Calculations on ordered ZnS₀.₅Se₀.₅ in P4̄m2 ((001)-plane biaxial strain: +3%) with LAK yield a mean atomic volume of 22 Å3/atom.

With r²SCAN, we obtain for Ge₄ScBi₃Te₁₀ in Pm ((001) in-plane biaxial strain of +1.5%, no out-of-plane cell relaxation) an avg. NN distance rNN of 2.844 angstrom, a minimum first-shell distance around Bi of 2.917 angstrom and a maximum first-shell bond length around bismuth of 3.662 angstrom.

With r²SCAN, we obtain for CaMn₃Ge₄O₁₂ in Im3̄ a maximum atom-resolved spin moment of 4.550 μ_B.

Calculations on Sb₂Te₃ in R3̄m with PET-MAD-S 1.6+D3(BJ) (machine-learned potential) yield a mean atomic volume of 33 Å3/atom. Experiment gives it a volume of 31.97 Å³/atom (302 K, diffraction).

Calculations on SrTiO₃ in P6₃/mmc ([11̄00] axis strained uniaxially by -1%) with r²SCAN yield an electron effective mass m* of 0.70 m₀. As measured, SrTiO3 (Pm-3m) has an electron mass of 1.5 mₑ (a cyclotron mass, at a low temperature, by quantum oscillations, on electron-doped single crystals).

With r²SCAN, we obtain for Bi₂Te₃ in R3̄m ((0001)-plane biaxial strain: +0.5%) a calculated band gap of 0.4 eV. In experiments on unstrained Bi2Te3 (R-3m), the band gap is 0.15 eV (0 K).

With PET-OMat-S (machine-learned potential), we obtain for ordered W₀.₅Mo₀.₅ in Cmme (pressure: 3 GPa) a minimum optical phonon frequency ω_min at the Γ point (imaginary modes negative) of 101.8 cm^-1.

With LDA, we obtain for ScYO₃ in P3m1 a total (electronic + ionic) dielectric constant of 20. Measurements on ScYO3 (amorphous) find a static permittivity of 17 (film).

With SevenNet-l3i5+D3(BJ) (machine-learned potential), we obtain for ScB2AlN4 in P-42m a minimum optical phonon frequency ω_min at the Γ point (imaginary modes negative) of 211.6 cm^-1.

With LDA (VWN), we obtain for Fe₂Mn in P3̄m1 (remark: not the ground state) an average DOS within approximately ±0.2 eV of the Fermi level of 1.637 states/eV per atom, a Fermi velocity averaged over the Fermi surface of 2.937 10⁵ m/s and a maximum atom-resolved spin moment of 0.000 μ_B.

With rev-vdW-DF2, we obtain for AuIn₂Sn₂Sb in R3m ((0001)-plane biaxial strain: +1.2%) a mean atomic volume of 29 Å3/atom.

With PET-MAD-S 1.6 (machine-learned potential), we obtain for Hf₃Ni₂Si₃ in Cmcm ((100)-plane biaxial strain: +2.4%) an elastic strain energy of 12.05 meV/atom and a mean in-plane stress (negative in compression) of 5.193 GPa.

With GGA-PBE, we obtain for Sr2SbNbO6 in P4/mmm a mean atomic volume of 15 Å3/atom.

Calculations on CuSnO₂ in P4mm with optB88-vdW yield a Fermi velocity averaged over the Fermi surface of 4.260 10⁵ m/s.

With GGA-PBEsol, we obtain for MnVO₂S₂ in Pm (pressure: 8 GPa) a mean atomic volume of 12 Å3/atom.

With GGA-PBEsol, we obtain for AlN in Fm3̄m a K0 of 265 GPa. In the lab, it shows a bulk modulus of 221 GPa (rock-salt, high-pressure phase, zero-pressure value, energy-dispersive XRD).

With PBE+D3(BJ), we obtain for ordered In₀.₅Ga₀.₅S₀.₅Te₀.₂₅Se₀.₂₅ in P31m a unit-cell parameter a of 6.712 angstrom, a c-axis lattice parameter of 16.44 angstrom, a volumetric mass density of 4.969 g/cm³ and an avg. NN distance rNN of 2.542 angstrom.

With GGA-PBE, we obtain for YRuBi in F4̄3m a minimum optical phonon frequency ω_min at the Γ point (imaginary modes negative) of 107.2 cm^-1.

With GGA-PBEsol, we obtain for GaAlO₃ in R32 a ΔEf of -2.5 eV/atom.

With GGA-PBEsol, we obtain for ordered Mg₀.₂₅Cd₀.₅Zn₀.₂₅O in Pm ([001] axis strained uniaxially by +2%) a maximum first-shell bond length around magnesium of 1.996 angstrom and a mean strain normal to the load axis of -1.074 %.

With SevenNet-l3i5+D3(BJ) (machine-learned potential), we obtain for ordered AlAs₀.₇₅P₀.₂₅ in P3m1 (remark: without LO-TO splitting) a top zone-centre optical mode of 419 cm^-1.

With PET-MAD-S 1.6 (machine-learned potential), we obtain for InAl₂BSb₄ in P3m1 (remark: without LO-TO splitting) a top zone-centre optical mode of 518 cm^-1.

With GGA-PBEsol, we obtain for Na₂MgSe₂ in Ibam (under uniaxial strain of +2.4% in the [001] direction, other dimensions fixed) an electron effective mass m* of 0.21 m₀.

Calculations on CsCl-type ScRu ((001)-plane biaxial strain: +1.5%) with CHGNet 0.3.0 (machine-learned potential) (remark: without LO-TO splitting) yield a top zone-centre optical mode of 106 cm^-1.